Computed values

1. lead tetraborate (PbB4O7) in Pmn21, #31: DFT-PBEsol V/N 8.6 Å³ per atom [observed: volume = 8.58 Å³/atom (293 K, diffraction)]
2. tetragonal CsAuCl3 perovskite in I4/mmm: DFT-HSE06 V/N 32.9 Å³ per atom [observed: volume = 30.49 Å³/atom (diffraction)]
3. Li2In2SiSe6 in Cc: DFT (LDA) V/N 23.8 Å³ per atom [observed: volume = 25.07 Å³/atom (296 K, diffraction)]
4. α-TiAu: PET-OMATPES (a learned potential that was trained on r2SCAN), at its own relaxed structure and not DFT's V/N 16.8 Å³ per atom [observed: TiAu (Pm-3m): volume = 17.23 Å³/atom (diffraction)]
5. La5Ge3 in P63/mcm, #193: r2SCAN+rVV10 V/N 30.2 Å³ per atom
6. Sr2Bi2O5 in Pnma, #62: DFT-HSE06 V/N 19.2 Å³ per atom
7. Ca5(PO4)3F in P63/m: optB88-vdW V/N 12.5 Å³ per atom [observed: volume = 12.52 Å³/atom (diffraction)]
8. pyrite-type ruthenium disulfide: revPBE+D3 V/N 14.4 Å³ per atom [observed: volume = 14.72 Å³/atom (diffraction)]
9. Pt2B in P63/mmc, #194: DFT (LDA) V/N 12.3 Å³ per atom
10. CuSO4·5H2O in P-1, #2: optB88-vdW V/N 8.6 Å³ per atom [observed: volume = 8.55 Å³/atom (295 K, diffraction)]
11. monoclinic zirconia in P21/c, #14: optB86b-vdW V/N 11.8 Å³ per atom [observed: volume = 11.73 Å³/atom (298 K, diffraction)]
12. CaZn2N2 in P-3m1: PBE+D3 V/N 12.2 Å³ per atom
13. MgCu2-type ZrZn2: r2SCANh V/N 16.6 Å³ per atom [observed: volume = 16.86 Å³/atom (diffraction)]
14. LaCuOS in P4/nmm: DFT-PBE V/N 17.1 Å³ per atom [observed: volume = 17.00 Å³/atom (diffraction)]
15. Ba4B11O20F in Cmc21, #36: r2SCANh V/N 12.1 Å³ per atom [observed: volume = 12.04 Å³/atom (296 K, diffraction)]
16. RbPSe6 in Pca21, #29: LAK V/N 31.5 Å³ per atom [observed: volume = 28.92 Å³/atom (293 K, diffraction)]
17. alpha-lithium zinc phosphate: B3LYP V/N 12.4 Å³ per atom [observed: volume = 11.97 Å³/atom (diffraction)]
18. MoSi2-type Hf2Cu in I4/mmm: DFT-PBE V/N 18.9 Å³ per atom [observed: volume = 18.64 Å³/atom (diffraction)]
19. LiFePO4 in Pnma: DFT-PBE V/N 10.6 Å³ per atom [observed: volume = 10.39 Å³/atom (293 K, diffraction)]
20. Li3NiCoMnO6 in C2, #5: optB86b-vdW V/N 8.4 Å³ per atom
21. TlHgCl3 in Pnma, #62: DFT-r2SCAN V/N 28.5 Å³ per atom
22. AlB2-type MgB2 in P6/mmm: revPBE+D3 V/N 9.2 Å³ per atom [observed: volume = 9.68 Å³/atom (diffraction)]
23. CoSb3 in Im-3: rev-vdW-DF2 V/N 23.4 Å³ per atom [observed: volume = 23.69 Å³/atom (diffraction)]
24. β-ferrous sulfate: PBE+U V/N 12.5 Å³ per atom [observed: volume = 11.81 Å³/atom (293 K, diffraction)]